C13H16Ru (P212121): theory against experiment

Volume: expt.: 8.90 Å³/atom (150 K, diffraction) | calculated: PET-MAD-S 1.6+D3(BJ) (machine-learned potential) 8.293 Å³/atom; rVV10 8.45 Å³/atom; HSE06+D3 8.617 Å³/atom